Computed values

[r2SCAN] Ta11MoSi24 (space group C2): formation energy = -0.5 eV/atom
[r2SCAN] Ni2NbBO6 (space group Pnma), (010) slab: surface energy = 1.1 J/m2
[r2SCAN+D4] ZrOTe (space group P4/nmm): calculated band gap = 0.9 eV
[r2SCAN] Nb3Al2C (space group P4_132), (310) slab: work function = 4.1 eV
[r2SCAN] Th4N3 (space group I4/mmm): magnetic moment = 0.0 μB/atom
[LDA] InHf4N3 (space group P6_3/mmc), (0001) slab: surface energy = 2.0 J/m2
[r2SCANh] ordered Mg0.25Zn0.75Te (space group I-42m): volume = 30 Å³/atom
[r2SCAN+rVV10] LaScCu4 (space group P6/mmm): density = 6.84 g/cm³, energy above competing phases = 11 meV/atom, cohesive energy = 4.36 eV/atom, states at Fermi level = 0.59 per eV per atom
[the study of a defect (r2SCAN, against HSE06's band edges)] BeCN2 (space group I-4m2), Fe at an interstitial site: defect's formation energy in mid-gap, under the growth that favours it = 4.14 eV, interstitial's formation energy in mid-gap, from its element = 3.93 eV
[r2SCAN] V5Mn6Ga (space group Immm): bulk modulus = 87 GPa
[r2SCAN] Ca3BiMn4O12 (space group Pm): magnetic moment = 0.7 μB/atom
[the study of a defect in HSE06 (with r2SCAN's lattice and size correction)] Sr2GeO4 (space group Pna21), Bi on Ge's site: defect's donor level by HSE06, below the conduction-band bottom = 2.98 eV, defect's acceptor level by HSE06, above the valence-band top = 2.81 eV, defect's deepest level by HSE06, from the nearer band edge = 2.68 eV
[HSE06] ordered ZnSe0.25S0.75 (space group R3m): formation energy = -0.9 eV/atom
[r2SCAN+rVV10] Y6TeO12 (space group R-3): shear modulus = 77 GPa, Young's modulus = 199 GPa
[r2SCAN+rVV10] ordered DySe0.5S0.5 (space group R3m): density = 8.17 g/cm³, energy above competing phases = -7 meV/atom, states at Fermi level = 0.13 per eV per atom
[r2SCAN] Mg3Ir4Sn (space group Im-3m): magnetic moment = 0.0 μB/atom
[r2SCAN] ScHf3N4 (space group Pm-3m), Se at an interstitial site (remark: with one N atom pushed out of its site, with the framework broken): binding energy of one added Se atom = -7.93 eV
[r2SCAN] NaAu4In2 (space group I4/mmm), (101) surface (remark: perhaps lowered by a distortion): surface energy = 0.5 J/m2
[r2SCAN] Y4InN3 (space group P6_3/mmc): density = 5.95 g/cm³, energy above competing phases = 32 meV/atom, cohesive energy = 5.76 eV/atom, states at Fermi level = 0.23 per eV per atom
[HSE06] Cs2CdBr4 (space group Pnma): calculated band gap = 4.5 eV
[r2SCAN] Ta3AlB8 (space group P6/mmm): magnetic moment = 0.0 μB/atom
[r2SCAN] Tm2NpO6 (space group P4_2/mnm): elongation of the equilibrium shape = 1.25, flatness of the equilibrium shape = 1, share of the equilibrium shape on its main form of face = 35 %, mean surface energy of the equilibrium shape = 1.20 J/m², formation energy of a 5 nm particle = -3.486 eV per atom, sphericity of the equilibrium shape = 0.94
[r2SCAN] Zr3GaC2 (space group P6_3/mmc), (0001) slab: adsorption energy of O by r2SCAN = -3.558 eV
[r2SCAN] Mg2Si2As3P (space group C2): electronic permittivity behind the polarons = 8.46, static permittivity behind the polarons = 10.7, mean energy of the longitudinal polar phonons = 47 meV
[r2SCAN] wurtz-stannite Cu2HgSiS4: electron effective mass = 0.25 m_e
[NEVPT2] Tl2Zn3F8 (space group R-3m), ion: Ni2+, site: Zn: energy of Ni²⁺'s ³T2 band = 0.96 eV, energy of Ni²⁺'s ³T1(F) band = 1.66 eV, energy of Ni²⁺'s ³T1(P) band = 3.32 eV
[r2SCAN+rVV10] C49 TiSi2 (space group Cmcm), (010) slab: surface energy = 2.0 J/m2
[r2SCAN] Ba2GdInSe5 (space group Cmc2_1): volume = 31 Å³/atom [experiment: volume 29.57 Å³/atom (153 K, diffraction)]
[a search for surface states (r2SCAN)] orthorhombic Ag2CrO4 (remark: may differ on a face or cut of like energy): calculated reach of empty surface states into the gap = 0.13 eV, calculated reach of filled surface states into the gap = 0.24 eV, calculated part of the gap that surface states fill = 0.36 eV
[r2SCAN] gamma-MnP4, (131) slab, ISPIN = 1 (remark: may be polar): surface energy = 1.2 J/m2
[r2SCAN] TaVC (space group P3m1): surface energy of the lowest termination of the easiest face = 3.42 J/m², work function of the lowest termination of the easiest face = 3.70 eV
[r2SCAN+D4] Bi2S2ICl (space group Pmm2), (001) slab: surface energy = 0.1 J/m2